Calculated properties

Task: estimate the MACE-MPA-0 (machine-learned potential) result for Zr2NiSbP in P63/mmc (+2.4% isotropic strain within the (0001) plane).
Answer: volume per atom 18.8 Å³/atom

Task: estimate the DFT-r2SCAN result for SnC9Si2 in P-4m2.
Answer: volume per atom 8.7 Å³/atom

Q: What does AM05 give for CaIn2GeO6 in R-3?
A: The volume per atom is 13.6 Å³/atom.

Experiment gives unstrained MgAl2O4 (Fd-3m) a volume of 9.45 Å³/atom (diffraction).
Q: What does PET-MAD-S 1.6 (machine-learned potential) give for MgAl2O4 in Cmcm (+2.4% biaxial strain in the (001) plane)?
A: The volume per atom is 8.8 Å³/atom.